DFT results

Calculations on CdO (space group Fm-3m) with PBEsol yield an average volume per atom of 13.0 Å³/atom. As measured, it has a volume of 12.94 Å³/atom (diffraction).
Calculations on NbP (space group Cmcm) with PET-OMat-S (machine-learned potential) yield a formation energy from the elements of -0.75 eV per atom.
With MEAM (force field), we obtain for L12 Cu₃Pd (space group Pm-3m) (under biaxial strain of +1.6% in the (001) plane, other dimensions fixed) a lowest zone-center optical phonon frequency (negative if imaginary) of 112.8 cm-1.
With r²SCAN, we obtain for ZnPb₂Se₂Te (space group I4/mmm) a formation energy from the elements of -0.49 eV per atom.